Computed values

| formula | space group | case | theory | remark | result | lab value |
|---|---|---|---|---|---|---|
| Al2Zr5C3 | #166 | (11-20) in-plane biaxial strain of -1.6% | DFT (PBEsol) | - | volume 15.8 Å³/atom | - |
| CuRuTaTi | #99 | - | DFT (PBE) | - | formation energy per atom -0.25 eV atom⁻¹ | - |
| chalcopyrite MgSiAs2 | - | - | DFT (PBEsol) | - | average electron effective mass 0.34 m_e | - |
| SnSi3O8 | C2 | - | DFT (LDA) | - | wavenumber of the lowest-lying optical phonon at the Brillouin zone centre (negative if imaginary) 85.87 1/cm | - |
| InPdYO4 | #107 | - | MACE-MPA-0 (machine-learned potential) | - | wavenumber of the lowest-lying optical phonon at the Brillouin zone centre (negative if imaginary) -136.0 1/cm | - |
| rock-salt RbH | #225 | (001) in-plane biaxial strain of -0.75% | vdW-DF-cx | doubtful: the differences between the cells may be largely numerical noise or rounding | average electron effective mass 0.44 m_e | - |
| fcc Co | - | - | DFT (PBE) | - | elastic tensor component C12 164.9 GPa; elastic tensor component C44 139.6 GPa; maximum local spin moment 1.678 μ_B; polycrystalline Poisson's ratio ν (Hill average) 0.292; polycrystalline longitudinal sound velocity 6.113 km s⁻¹; vt (polycrystal) 3.314 km s⁻¹ | C12 160 GPa (298 K), C44 92 GPa (298 K), Poisson's ratio 0.337 (β (fcc), 298 K); Co (P63/mmc): longitudinal speed of sound 5.827 km/s (298 K), transverse speed of sound 3.1 km/s (293 K); Co (cubic close-packed (fcc), nanocrystalline, Fm-3m): ordered moment 1.8 μB (film, 21.6 nm, for Co, 300 K, SQUID magnetometry) |
| InAlN2 | P3m1 | - | PBE0 | - | calculated minimum direct energy gap 2.770 eV | Al0.5In0.5N (alloy, wurtzite, P63mc): optical gap 2.56 eV (film, sputtered on sapphire, degenerate n-type 10^20-10^21 cm-3, Burstein-Moss shifted) |
| Hf2Pb3S7 | #139 | - | PET-OMat-S (machine-learned potential) | - | formation energy per atom -0.88 eV atom⁻¹ | - |
| rock-salt YSe | #225 | under an applied pressure of 3 GPa | PW91 | - | N(E) within ~0.2 eV of EF 0.499 states/eV per atom; mean magnitude of the group velocity on the Fermi surface 8.441 10⁵ m/s | - |
| ordered In1.5Al0.5O3 | #8 | - | MACE-MPA-0+D3(BJ) (machine-learned potential) | - | volume 12.3 Å³/atom | - |
| rock-salt LiCl | #225 | (001) in-plane biaxial strain of +1% | DFT (LDA) | - | average electron effective mass 0.46 m_e | - |